Computed values

## 1T-VTe2 in P-3m1, sheet, 1 layer
vdW-DF-C09 results
WF: 4.76 eV
measured: VTe2 (P-3m1): work function = 4.7 eV (film, 1 layer, (001) face, 300 K, synchrotron photoemission)

## TaZr(010) in Cmmm, 14.3 Å film
GGA-PBEsol results
WF: 4.08 eV